Compound, Space group, Functional, Remark, top zone-centre optical mode [cm⁻¹], experiment
beta-Si3N4, P63/m, PET-OMAD-S+D3(BJ) (machine-learned potential), without LO-TO splitting, 1043, highest zone-centre phonon 1047 cm⁻¹ (Raman)